First-principles data

crystal & symmetry & system & experiment & functional & result \\
\hline
manganese disilicide (MnSi2) & Cmce & (100) surface & - & r²SCAN & surface energy per unit area 1.8 J/m2 \\
Mg5In4Ga4Se17 & I-4 & (100) surface & - & r2SCAN+rVV10 & valence band maximum below the vacuum level 6.2 eV \\
CdBeTe2 & Pmc21 & - & - & r2SCAN+rVV10 & volume 28 A^3/atom \\
niobium(V) oxide (Nb2O5) & Pnma & compare: structure & Nb2O5 (C2/c): volume = 11.91 Å³/atom (diffraction); Nb2O5 (phase not stated): formation enthalpy = -1940 kJ/mol & RPBE & RPBE equilibrium volume 15.02 A^3/atom; E_form (GGA-RPBE) -2.512 eV atom⁻¹ \\